Simulation summary

Calculations on Zr2Se (P63/mmc) with DFT-LDA yield a volume of 20.6 Å3/atom. As measured, Zr2Se (Pnnm) has a volume of 19.91 Å³/atom (diffraction).
With DFT-LDA, we obtain for PbP2Te4 (R-3m) a volume of 26.4 Å3/atom.
Calculations on ordered Ga0.2Al0.8P0.2Sb0.8 (R3m) with HISS yield a volume of 27.0 Å3/atom.
With DFT (PBEsol), we obtain for TaTi2Ni6Al3 (Immm) a volume of 12.6 Å3/atom.
Calculations on Pb2ZnSn2S5 (R-3m) with DFT (r2SCAN) yield a volume of 23.6 Å3/atom.
Calculations on In2Ca3Ge (Cmmm) with DFT (PBEsol) yield a volume of 25.8 Å3/atom.
Calculations on Cd8S6SeTe (R3m) (-2% uniaxial strain along [0001]) with r²SCAN50 yield a volume of 26.2 Å3/atom.
Calculations on 3C-carborundum with DFT-LDA yield a volume of 10.2 Å3/atom. Measurements on SiC (F-43m) find a volume of 10.35 Å³/atom (diffraction).
With DFT (r2SCAN), we obtain for ordered Sn0.5Si0.25Ge0.25O2 (I-4m2) a volume of 11.0 Å3/atom.
Calculations on AgNi2Cr (P4/mmm) (at 10 GPa) with DFT (PBEsol) yield a volume of 11.6 Å3/atom.
With DFT (PBEsol), we obtain for HfPt2Ni (I4/mmm) a volume of 14.9 Å3/atom.
With DFT (r2SCAN), we obtain for TiGeO4 (Cmmm) (at 5 GPa) a volume of 9.7 Å3/atom.
With hybrid DFT (HSE06), we obtain for IrBa2O4 (I4/mmm) a volume of 15.1 Å3/atom.
Calculations on Zn3Au2CuPd6 (Cmmm) (at 10 GPa) with PET-OMat-S (machine-learned potential) yield a volume of 14.2 Å3/atom.
Calculations on ZrLi2K2Te4 (C222) with rev-vdW-DF2 yield a volume of 34.1 Å3/atom.
With PET-OMat-S (machine-learned potential), we obtain for CuZn2Au3Ni6 (C2/m) a volume of 13.1 Å3/atom.